| compound | space group | functional | mean atomic volume [Å3/atom] | measured |
|---|---|---|---|---|
| monoclinic ordered Cs<sub>1.5</sub>K<sub>0.5</sub>CuAs | Pm | r²SCAN+rVV10 | 32.2 | - |
| monoclinic Cl<sub>6</sub>DyNa<sub>3</sub> | P2<sub>1</sub>/c | r²SCAN+rVV10 | 24.2 | volume = 25.48 Å³/atom (293 K, diffraction) |
| orthorhombic KHg(CN)<sub>2</sub>Cl·H<sub>2</sub>O | Pnma | r²SCAN+rVV10 | 17.0 | - |
| cubic O<sub>19</sub>Os<sub>6</sub>Yb<sub>4</sub> | I23 | r²SCAN | 12.2 | - |
| rhombohedral FePd<sub>3</sub>Sb<sub>8</sub> | R-3 | r²SCAN | 22.9 | - |
| V5CrGa2 | I4/mmm | r²SCAN | 13.3 | - |
| hexagonal As<sub>2</sub>CsCuK<sub>4</sub> | P6<sub>3</sub>/mmc | r²SCAN+rVV10 | 33.9 | - |
| tetragonal GeNi<sub>4</sub>Sb<sub>3</sub>Sr<sub>2</sub> | P-4m2 | r²SCAN | 19.7 | - |